DFT results

Crystal  Space group  Case  experiment  Method  Theoretical band gap [eV]
Be4 C1 Ca1 N2  R-3m  -  -  HSE06 hybrid DFT  1.86
Cd3 Ga1 Sb3  P21/c  -  -  r²SCAN+rVV10  0.21
N3 Ta1 Zr1  Pnma  start: r²SCAN  -  GW (G₀W₀@r²SCAN)  1.93
Mg1 O6 S2  P21/c  -  -  an optimally tuned hybrid  9.45
Y2BiO4Cl  P4/mmm  -  -  HSE06+D3  1.91
RbInH2  Cmcm  -  -  GW (G₀W₀@r²SCAN)  1.95
Ag1 Fe2 Ga1 Te4  I-42m  -  -  HSE06 hybrid DFT  1.90
Cd1 Si1 Te4 Zn1  I-4  -  -  r2SCAN meta-GGA  1.29
Ag2 Cd1 Ge1 S4  I-42m  -  Ag2 Cd1 Ge1 S4 (orthorhombic): band gap 2.32 eV  DD-RSH-CAM with spin-orbit coupling  2.10
Cd3 Mn1 Na1 P3  R3m  -  -  r²SCAN+rVV10  0.68
KCd2InTe4  I-42m  -  -  DFT (PBE)  0.65
Bi1 Br1 Hg1 O2  C2/c  -  -  HSE06 hybrid DFT  2.81
SnSe2 (stannic selenide)  P-3m1  -  band gap 0.97 eV (trigonal)  DFT (PBE)  0.69
Ba2SiS4 (barium orthothiosilicate)  Ama2  -  -  HSE06 hybrid DFT  4.09
Li3TeF  Pm-3m  -  -  HSE06 hybrid DFT  3.60
TlLaAg2Te4  P4mm  no spin  -  r²SCAN+rVV10  0.00
RbK4AlO4  Pmmn  -  -  HSE06 hybrid DFT  3.31
Gd1 Mg3  Fm-3m  -  -  r²SCAN+rVV10  0.00
As4 Cu1 Ga1 Ge2  Pmn21  -  -  r2SCAN meta-GGA  0.00
B4 Ru2 Tc2 Th1  P42  -  -  r2SCAN meta-GGA  0.00
Cu1 Lu1 Pb1 S3  Cmcm  -  -  HSE06 hybrid DFT  2.31
Co5 Li1 O8  F-43m  -  -  r²SCAN+U  0.99
B1 Ni3 Sn1  Pm-3m  -  -  r2SCAN meta-GGA  0.00
Heusler Fe2VAl  -  -  -  DFT (PBEsol)  0.00
Ba1 Cr2 I1 O3  P21/m  -  -  r²SCAN+rVV10  0.00
Ag1 Co1 F6 Li1  P42nm  -  -  r²SCANh  1.84
Na2SBr6  R-3  -  -  r²SCAN+rVV10  2.14
La2GeI2  R-3m  -  -  r²SCAN+rVV10  0.59
CuCo(TeO3)2  P21/c  -  -  HSE06 hybrid DFT  2.92
Lu3 N2 O4 Ta1  P1  -  -  HSE06 hybrid DFT  4.37
tetragonal yttrium(III) phosphate  -  -  optical gap 8.55 eV (powder, 7 K, exciton peak in VUV luminescence excitation spectrum)  GW (G₀W₀@r²SCAN)  9.21
Pd1 Pt1 Te4  P-3m1  -  -  HSE06 hybrid DFT  0.00